DFT results

According to MACE-MPA-0 (machine-learned potential), tetragonal Al5CuMoW in P4/mmm has a volume of 14.3 Å³ per atom. According to r²SCAN, GaAl2As3 in P3m1 has a volume of 22.8 Å³ per atom. According to LDA, GaAlAs2 in P4/mmm has a volume of 18.4 Å³ per atom. According to SevenNet-0 (machine-learned potential), orthorhombic GaNbO4 in Pmc21 has a volume of 17.2 Å³ per atom. Measurements on GaNbO4 (C2) find a volume of 12.59 Å³/atom (diffraction). According to GGA-PBEsol, rhombohedral Cd4HgS5 in R3m has a volume of 25.0 Å³ per atom. At the SevenNet-0 (machine-learned potential) level, Ti3AlC in Pm-3m shows a volume of 14.6 Å³ per atom. At the GGA-PBEsol level, monoclinic Al7Co in P2/m (+1.5% biaxial strain in the (001) plane) shows a volume of 15.1 Å³ per atom. At the SevenNet-l3i5 (machine-learned potential) level, ScAg2 in I4/mmm shows a volume of 19.1 Å³ per atom. At the PET-OMat-S (machine-learned potential) level, cubic Ge5N8Si in F-43m (-1% biaxial strain in the (001) plane) shows a volume of 9.8 Å³ per atom. At the AM05 level, tetragonal CoFeNi5Pd in P4/mmm shows a volume of 11.1 Å³ per atom. According to rigid-ion Morse (force field), monoclinic GeO6Si2 in C2 (+2% uniaxial strain along [100]) has a volume of 13.9 Å³ per atom. At the MACE-MPA-0 (machine-learned potential) level, CrNiAs in P-62m (-0.75% uniaxial strain along [11-20]) shows a volume of 13.4 Å³ per atom. Experiment gives unstrained CrNiAs (P-62m) a volume of 13.09 Å³/atom (diffraction). At the r²SCAN level, orthorhombic NbS5Ta in Pmm2 shows a volume of 29.0 Å³ per atom. According to r2SCAN+D3(BJ), wurtzite AlSb in P63mc (-2.25% uniaxial strain along [0001]) has a volume of 28.5 Å³ per atom. In the lab, unstrained AlSb (F-43m) shows a volume of 28.86 Å³/atom (diffraction). According to GGA-PBEsol, monoclinic Ge4MnTa in C2/m (+2.4% uniaxial strain along [010]) has a volume of 14.9 Å³ per atom. According to Tersoff (force field), orthorhombic O2Si in Ima2 (+0.5% biaxial strain in the (001) plane) has a volume of 18.9 Å³ per atom. In experiments on unstrained O2Si (P3221), the volume is 12.55 Å³/atom (diffraction). At the GGA-PBEsol level, tetragonal AuCu2Ti in P4/mmm shows a volume of 14.0 Å³ per atom. At the PET-OMat-S+D3(BJ) (machine-learned potential) level, ReSSe in P-1 (-1% biaxial strain in the (001) plane) shows a volume of 19.0 Å³ per atom. At the GGA-PBEsol level, NiZnInSb in P3m1 (+0.5% biaxial strain in the (0001) plane) shows a volume of 19.3 Å³ per atom. At the GGA-PBE level, tetragonal Ge3LiMn2 in I41/amd shows a volume of 14.1 Å³ per atom. At the SevenNet-l3i5 (machine-learned potential) level, tetragonal Co6NbTa in P4/mmm shows a volume of 12.1 Å³ per atom. According to GGA-PBEsol, orthorhombic Bi4CdFeGa4 in C222 (at 4.5 GPa) has a volume of 22.1 Å³ per atom. According to GGA-PBE, orthorhombic NbO8TaY2 in C222 (at 6 GPa) has a volume of 14.4 Å³ per atom. According to GFN1-xTB (tight binding), monoclinic Co4GeSi3 in P21 (+1% uniaxial strain along [001]) has a volume of 11.6 Å³ per atom.